Calculated properties

According to PET-MAD-S 1.6 (machine-learned potential), Sc3As2S (#71) has a min. optical phonon freq. at Γ (imag. as negative) of 106.8 1/cm.
At the MS1 level, TaNb5 (#65) shows a D(E) averaged from about 0.2 eV below to about 0.2 eV above EF of 1.457 states/eV per atom.
According to DFT-LDA, Ba2ScZrO6 (Fm-3m) has a min. optical phonon freq. at Γ (imag. as negative) of 35.64 1/cm.
At the DFT (PBEsol) level, Heusler ScAg2In shows a calculated E_gap of 0.0 eV.
According to PET-OMAD-S (machine-learned potential), ordered Sn0.875Si0.125 (#160) (remark: without LO-TO splitting) has a top zone-centre optical mode of 309 1/cm.
At the HSE06 hybrid DFT level, Mo2SiP (P4mm) shows a min. optical phonon freq. at Γ (imag. as negative) of 213.2 1/cm.
At the PET-OMat-S (machine-learned potential) level, HfIn2Ga (I-4m2) shows a heat of formation of -0.1 eV per atom.
Experiment gives unstrained Ca3WO6 (P21/c) a band gap of 3.6 eV (powder, diffuse reflectance). At the HSE06 hybrid DFT level, Ca3WO6 (#12) (+3% uniaxial strain along [100]) shows a calculated E_gap of 4.5 eV.
According to rVV10, LaIBr2 (Cmc21) (+2% uniaxial strain along [100], other dimensions held) has a strain energy of 2.356 meV per atom and a uniaxial normal stress (compression negative) of 1.069 GPa.
According to DFT-LDA, KRbAl2S4 (#6) (remark: without LO-TO splitting) has a top zone-centre optical mode of 540 1/cm.
According to r2SCAN meta-GGA, ordered MgS0.8Se0.2 (#139) has a length of lattice vector a of 3.715 Å, a lattice parameter c of 26.23 Å, a density ρ of 3.017 g/cm3 and an average nearest-neighbor distance of 2.581 Å.
According to HSEsol, B20 NiSi (P213) (-3% biaxial strain in the (001) plane) has a min. optical phonon freq. at Γ (imag. as negative) of 98.94 1/cm.